* rutile VO2 in P42/mnm: PBE average volume per atom 10.0 Å³ per atom; vs measured: volume 9.77 Å³/atom (diffraction)
* zinc blende gallium(III) antimonide, uniaxial strain ε = -0.8% along [001]: r2SCAN calculated smallest valence-to-conduction band gap at the same k-point 0.362 eV; vs measured: unstrained GaSb (F-43m): band gap 0.67 eV (298 K)
* Nb<sub>4</sub>CoP in P4/mcc, no. 124: MACE-MPA-0 (machine-learned potential) average volume per atom 15.8 Å³ per atom; vs measured: volume 15.58 Å³/atom (diffraction)
* HgBiSeS<sub>2</sub>, nanosheet: PBEsol calculated bandgap 0.74 eV
* rutile titanium(IV) oxide, biaxial ε<sub>∥</sub> = -0.5%, (001) plane: MACE-MPA-0 (machine-learned potential) (remark: without LO-TO splitting) highest phonon wavenumber at q = 0 (without LO–TO splitting) 770 cm^-1; vs measured: unstrained TiO2 (rutile, P42/mnm): highest zone-centre phonon 24.78 THz, or 826.6 cm⁻¹ (B2g mode, Raman scattering)
* PtPdSi<sub>2</sub> in Pmn2<sub>1</sub>, no. 31: PBEsol average volume per atom 14.7 Å³ per atom
* ordered Mg<sub>0.5</sub>Zn<sub>0.5</sub>O in P4/mmm, no. 123, biaxial ε<sub>∥</sub> = +3%, (001) plane: PET-OMat-S+D3(BJ) (machine-learned potential) wavenumber of the lowest-lying optical phonon at the Brillouin zone centre (negative if imaginary) 157.4 cm^-1
* B2 platinum manganese in Pm-3m, no. 221: WC (remark: not the ground state) largest atomic spin magnetic moment 3.849 μ_B; vs measured: MnPt (P4/mmm): ordered moment 4.3 μB (for Mn, at room temperature)
* fluorite-type tin(IV) oxide: PBE average volume per atom 11.2 Å³ per atom; vs measured: SnO2 (P42/mnm): volume 11.92 Å³/atom (diffraction)
* Ag<sub>2</sub>Bi in P6/mmm, no. 191: MACE-MPA-0 (machine-learned potential) formation enthalpy 0.10 eV/atom
* BaTaTe<sub>3</sub> in P6<sub>3</sub>/mmc, no. 194, under an applied pressure of 1.5 GPa: LDA calculated bandgap 0.00 eV
* 8H-zinc monosulfide, uniaxial strain ε = +3% along [0001]: PBE strain energy 6.360 meV/atom, stress along the uniaxial loading direction (positive for tension) 3.372 GPa
* ordered Ge<sub>2.5</sub>Si<sub>0.5</sub>C in R3m, no. 160, +2% (0001) biaxial strain, out-of-plane dimension fixed: PBE (remark: doubtful) density of states within about 0.2 eV of the Fermi energy 0.059 states/eV per atom
* rock salt zirconium(III) nitride in Fm-3m, no. 225, uniaxial strain ∥ [001]: +2.25%, transverse dimensions constant: PBEsol mean distance to the closest neighbouring atom 2.277 Å, shortest center-to-vertex distance in the N coordination polyhedron 2.277 Å, longest N–neighbour distance in the first coordination sphere 2.328 Å
* HfTe2 in P-3m1, -1% biaxial strain in the (0001) plane: PBE+rVV10L average volume per atom 29.6 Å³ per atom
* Cd<sub>4</sub>CCl<sub>4</sub> in I4/mmm, no. 139: r2SCAN hole conductivity effective mass (directional harmonic mean) 1.443 m_0
* Ba<sub>3</sub>Ti<sub>2</sub>SnO<sub>9</sub> in Cmmm, no. 65, under an applied pressure of 10 GPa: PBEsol+U hole conductivity effective mass (directional harmonic mean) 1.095 m_0
* cubic gallium monophosphide, uniaxial strain ε = +2% along [110]: PET-OMat-S (machine-learned potential) strain energy 3.070 meV/atom, stress along the uniaxial loading direction (positive for tension) 2.356 GPa
* low quartz (silicon(IV) oxide), +2% (0001) biaxial strain, out-of-plane dimension fixed: PET-OMat-S+D3(BJ) (machine-learned potential) (remark: without LO-TO splitting) highest phonon wavenumber at q = 0 (without LO–TO splitting) 1130 cm^-1; vs measured: unstrained SiO2 (P3221): highest zone-centre phonon 1157 cm⁻¹ (1.5 K, infrared reflectivity fit)
* InGaSSe in P3m1, +2.4% biaxial strain in the (0001) plane: PBE+D3(BJ) calculated bandgap 0.28 eV
* Ga<sub>3</sub>N<sub>2</sub>As in P3m1, no. 156: PET-MAD-S 1.6 (machine-learned potential) formation enthalpy -0.29 eV/atom
* SnPtS<sub>4</sub> in P3m1, no. 156, biaxial ε<sub>∥</sub> = +0.8%, (0001) plane: GW (G₀W₀@LDA) calculated bandgap 1.19 eV
* tetragonal molybdenum monoboride, biaxial ε<sub>∥</sub> = -2.4%, (001) plane: PET-OMAD-S (machine-learned potential) strain energy 19.97 meV/atom, average in-plane stress (tensile positive) -13.55 GPa
* SnSiO4 in I-4: SCAN average electron effective mass 0.60 m_0
* GaAl2N3 in Cm, Cm order with 50% unlike pairs: PBE calculated smallest valence-to-conduction band gap at the same k-point 3.424 eV; vs measured: GaAl2N3 (alloy, P63mc): band gap 4.87 eV (film, optical transmittance and reflectance)
* B<sub>2</sub>S<sub>2</sub>Te in I4<sub>1</sub>md, no. 109, under an applied pressure of 4.5 GPa: PBE (remark: without LO-TO splitting) highest phonon wavenumber at q = 0 (without LO–TO splitting) 785 cm^-1
* B1 hafnium(IV) carbide, +2% (001) biaxial strain, out-of-plane dimension fixed: PBEsol (remark: without LO-TO splitting) highest phonon wavenumber at q = 0 (without LO–TO splitting) 453 cm^-1
* Ba<sub>2</sub>ZrSnO<sub>6</sub> in P4/mmm, no. 123, same cell size and shape as Pb<sub>2</sub>ZrSnO<sub>6</sub>: PBE average electron effective mass 0.31 m_0
* sodium bismuth disulfide in R-3m, no. 166: GW (G₀W₀@PBE) calculated smallest valence-to-conduction band gap at the same k-point 2.288 eV; vs measured: NaBiS2 (alloy, Fm-3m): band gap 1.4 eV (nanostructure, optical absorption)
* B1 iron monoxide: LDA (VWN) magnetic moment per atom 2.00 μB per atom
* Ga2NP in Amm2: vdW-DF-C09 (remark: doubtful: it relaxed to a cell whose proportions differ from the given one's by over 8%) average volume per atom 16.0 Å³ per atom
* NaMn<sub>2</sub>InTe<sub>4</sub> in I-42m, no. 121, uniaxial strain ∥ [110]: +4.5%, transverse dimensions constant: PBE mean distance to the closest neighbouring atom 2.820 Å, shortest center-to-vertex distance in the Na coordination polyhedron 3.101 Å, longest Na–neighbour distance in the first coordination sphere 3.108 Å